DFT results

Compound & Symmetry & System & Method & Remark & Result & measured \\
\hline
Fe$_{2}$CoAl & P4/mmm & - & EAM (force field) & doubtful: it relaxed to a cell whose proportions differ from the given one's by over 8% & C$_{44}$ 89.90 GPa; ν$_{H}$ 0.314; v$_{L}$ (polycrystal) 5.548 km/s; v$_{t}$ (polycrystal) 2.889 km/s; Debye temperature from elastic wave velocities 415.8 K & - \\
BaSr$_{2}$Nb$_{3}$O$_{9}$ & P4/mmm & - & MACE-MPA-0 (machine-learned potential) & - & C$_{44}$ 54.03 GPa; ν$_{H}$ 0.307; v$_{L}$ (polycrystal) 6.694 km/s; v$_{t}$ (polycrystal) 3.534 km/s; Debye temperature from elastic wave velocities 490.4 K & - \\
Al2PAs & P3m1 & on the lattice of Ga2PAs & PET-OMAD-S (machine-learned potential) & - & C$_{44}$ 31.33 GPa; ν$_{H}$ 0.294; v$_{L}$ (polycrystal) 6.489 km/s; v$_{t}$ (polycrystal) 3.508 km/s; Debye temperature from elastic wave velocities 420.1 K & - \\
yttrium orthoaluminate & R3m & - & SevenNet-0 (machine-learned potential) & - & C$_{44}$ 103.9 GPa; ν$_{H}$ 0.321; v$_{L}$ (polycrystal) 7.610 km/s; v$_{t}$ (polycrystal) 3.905 km/s; Debye temperature from elastic wave velocities 566.6 K & YAlO3 (perovskite structure, Pnma): longitudinal speed of sound = 8.12 km/s (polycrystal), transverse speed of sound = 4.57 km/s (polycrystal) \\
lanthanum monosulfide & Fm$\bar{3}$m & same cell size and shape as LaSe & GGA-PBEsol & - & C$_{44}$ 24.62 GPa; ν$_{H}$ 0.232; v$_{L}$ (polycrystal) 4.366 km/s; v$_{t}$ (polycrystal) 2.579 km/s; Debye temperature from elastic wave velocities 282.6 K & unstrained LaS (Fm-3m): Debye temperature = 276 K (calorimetric, low-temperature specific heat) \\
HfTi$_{3}$C$_{3}$N & R3m & - & PET-OMat-S (machine-learned potential) & - & C$_{44}$ 175.3 GPa & - \\
LaMnCoGe2 & I-4m2 & - & PET-OMat-S (machine-learned potential) & not the ground state & C$_{44}$ 61.56 GPa; ν$_{H}$ 0.273; v$_{L}$ (polycrystal) 4.668 km/s; v$_{t}$ (polycrystal) 2.608 km/s; Debye temperature from elastic wave velocities 329.6 K & - \\
rock-salt LuS & Fm-3m & - & GGA-PBEsol & - & C$_{44}$ 22.60 GPa; ν$_{H}$ 0.310; v$_{L}$ (polycrystal) 4.493 km/s; v$_{t}$ (polycrystal) 2.359 km/s; Debye temperature from elastic wave velocities 296.1 K & - \\
zinc germanium nitride & R3m & - & PET-MAD-S 1.6 (machine-learned potential) & - & C$_{44}$ 78.61 GPa & - \\
Al$_{4}$TeSe$_{2}$S & P3m1 & - & MACE-MPA-0+D3(BJ) (machine-learned potential) & - & C$_{44}$ 8.03 GPa; ν$_{H}$ 0.285 & - \\
MnFeCo3Pd3 & P4mm & - & PET-OMat-S (machine-learned potential) & - & C$_{44}$ 95.27 GPa & - \\
Zr3Ge3N8 & R-3m & - & SevenNet-0 (machine-learned potential) & - & C$_{44}$ 69.44 GPa & - \\